DFT results

At the band alignment in G0W0 (on r²SCAN's bands) level, bismuth zinc titanate (110) [I4mm, #107] shows an ionisation energy by G0W0 of 6.21 eV and an electron affinity by G0W0 at the most stable face of 3.45 eV. At the r²SCAN level, MgCoAlO4 [Imma] shows a density of 4.39 g/cm³, an energy above competing phases of -1 meV/atom and a cohesive energy of 5.60 eV/atom. At the RPBE level, Gd1 P1 Pd3 (001) [P4/nmm, #129] shows an adsorption energy of N by RPBE of 0.31 eV. According to r²SCAN, 3R-calcium disilicide [R-3m, #166] has a volume of 22.4 Å³/atom. Experiment gives CaSi2 (P-3m1) a volume of 22.25 Å³/atom (diffraction). According to HSE06+D3, PbCuOBr [P4/nmm] has a formation energy of -0.70 eV/atom. At the VASP (PBEsol) level, ZnO:Na ([Na] = 10^15.9 cm⁻³, growth temperature 900 °C, anion share 1) shows a Fermi level at 300 K of 0.256 eV, an acceptor level of 0.234 eV, a log10 of the solubility per cm³ of 20.43 and a supersaturation of -1.32 eV. At the r²SCAN level, Cs2PdF6 [Fm-3m] shows a formation energy of -2.37 eV/atom. At the r²SCAN+rVV10 level, the (0001) surface of BaCeN2 [P63/mmc] shows a surface energy of 1.02 J/m2.